According to r2SCAN+rVV10, L10 TiGa in P4/mmm has a formation energy of -0.5 eV/atom.

According to r²SCAN, CrB-type LaGa in Cmcm has a highest magnetic moment on any atom of 0.03 Bohr magnetons, a μ_0M of 0.02 T and a magnitude of the spin polarization at the Fermi level of 42 %.

According to r2SCAN ΔSCF with a full core hole, the Cl–Si–Si–Cl surface dimer under −1% strain has a Si 2p XPS shift of the left-hand atom of 0.78 eV and a Si 2p XPS shift of the right-hand atom of 0.78 eV.

According to r2SCAN+rVV10, Cs2Cu(SH)S in C2/m has a V/N of 31 A^3/atom.

At the r²SCAN level, CaAlSi in P63/mmc shows a V/N of 22 A^3/atom.

At the VASP (PBE) level, TiN on 2.1 nm HfO2 and 0.5 nm SiO2, cap plane with 1 Y, oxygen plane with 1 N, contact plane with 4 Hf, second plane with 2 vacant shows a gate voltage at threshold of -0.195 V, a base-10 logarithm of the gate leakage current density of -1.90 A/cm², a Q_ch/q of 16.5 10¹²/cm² and an effective work function of 4.00 eV.

According to r²SCAN, RbBF4 in P-43m has a D_calc of 2.98 g/cm3 and a formation energy ΔE_cp relative to the most competing phases of 18 meV per atom.

According to HSE, Pr4O4Se3 in Amm2 (remark: 4f levels left out) has a calculated E_g^dir of 2.30 eV. Experimentally, it has a band gap of 1.87 eV (diffuse reflectance).

According to r²SCAN, NdIrSi3H in Cm has a D_calc of 7.52 g/cm3 and a total DOS at the Fermi energy of 0.221 per eV per atom.

At the r²SCAN level, V7Fe14Ga3Ge4 in Immm shows a magnetization M of 0.0 μB per atom.

According to r²SCAN, Ca(OCN)2 in Fdd2 has a magnetization M of 0.0 μB per atom.

According to HSE, cotunnite (PbCl2) in Pnma has a calculated E_g^dir of 4.14 eV. Measurements on it find a band gap of 4.86 eV (probably a direct gap, at an unstated temperature, from optical spectra, on microcrystals embedded in NaCl).

According to r²SCAN, LaPtSi in I41md has a D_calc of 9.02 g/cm3, a formation energy ΔE_cp relative to the most competing phases of -62 meV per atom, a cohesive energy per atom of 6.01 eV/atom and a total DOS at the Fermi energy of 0.63 per eV per atom.

According to r²SCAN, Be4WO7 in F-43m has a D_calc of 5.04 g/cm3, a formation energy ΔE_cp relative to the most competing phases of 36 meV per atom and a cohesive energy per atom of 6.31 eV/atom.

According to r²SCAN, Mg2Pt in Fddd has a magnetization M of 0.0 μB per atom.

According to VASP (r2SCAN), Zn-doped InP (3×10¹³ cm⁻³) under +0.55% strain has an impurity binding energy of 38.6 meV, an RMS radius of 2.61 nm and a carrier freezeout temperature (T_fo) of 50.1 K.

According to r2SCAN+rVV10, AlSbO4 in P21212 has a V/N of 10 A^3/atom.

According to r²SCAN, K2Re3Se6 in C2/c has a magnetization M of 0.0 μB per atom.

According to r²SCAN, La3CuO5 in Pm has a calculated band gap E_g of 2.8 eV.

According to r2SCAN+rVV10, the (112) surface of SrCaPdO3 in Imm2 (remark: may be polar) has an E_surf of 1.4 J m-2.

At the r2SCAN+D4 level, cinnabar HgTe shows a magnetization M of 0.0 μB per atom.

At the DFT code (PBE) level, the Σ5(310) symmetric tilt grain boundary of Al with segregated Cu and Mg shows a grain boundary energy per unit area of 0.062 J m-2, a work of separation of 1.75 J m-2 and a mean solute segregation energy of -0.342 eV per solute.

At the r²SCAN level, Li3AlP2 in Cmce shows a D_calc of 1.86 g/cm3, a formation energy ΔE_cp relative to the most competing phases of -83 meV per atom and a cohesive energy per atom of 3.38 eV/atom. When Li3AlP2 (orthorhombic) is measured, the density is 1.9 g/cm³.

At the r2SCAN+rVV10 level, a (100) slab of FeTe2 in Pa-3 (another cut of the same face) shows a vacuum work function of 4.9 eV.

According to HSE, CuAlSiTe4 in I-4 has a calculated E_g^dir of 2.06 eV.

According to DD-r2SCANH with spin-orbit coupling, PbAs2O6 in P-31m has an offset of the lowest direct gap above the band gap computed with DD-r²SCANH of 0.37 eV.

According to r²SCAN, La2RuZnPb in Pmc21 has a D_calc of 8.45 g/cm3, a formation energy ΔE_cp relative to the most competing phases of 117 meV per atom, a cohesive energy per atom of 4.13 eV/atom and a total DOS at the Fermi energy of 0.72 per eV per atom.

According to r2SCAN+rVV10, Mg2SiS4 in Fd-3m has a magnetization M of 0.0 μB per atom.

According to HSE06 defect energies with mass action, WS2–MoS2 alloy (30% MoS2) doped with Ta to 10^20.7 cm⁻³, grown at 1100 °C, anion share 0.75 and a hydrogen partial pressure of 10^−2 bar, with a post-growth anneal at 500 °C (remark: hydrogen from H2 or its compound with the anion, whichever gives it the lower chemical potential; in holes, at the solubility limit) has a log10 of the doping limit in cm⁻³ of 20.76.

According to r²SCAN, CeBe2N2 in I4/mmm has a D_calc of 6.29 g/cm3, a formation energy ΔE_cp relative to the most competing phases of 154 meV per atom, a cohesive energy per atom of 5.38 eV/atom and a total DOS at the Fermi energy of 0.38 per eV per atom.

At the HSE06, with the vacuum from r2SCAN+rVV10 level, a (001) slab of InOI in Pmmn shows an ionization potential from the HSE06 hybrid functional of 6.37 eV and a depth of the HSE06 conduction band edge below the vacuum level at the most stable surface of 4.16 eV.

At the r2SCAN+rVV10 level, CsInI2 in R-3m shows a D_calc of 4.30 g/cm3, a formation energy ΔE_cp relative to the most competing phases of 73 meV per atom and a cohesive energy per atom of 2.67 eV/atom.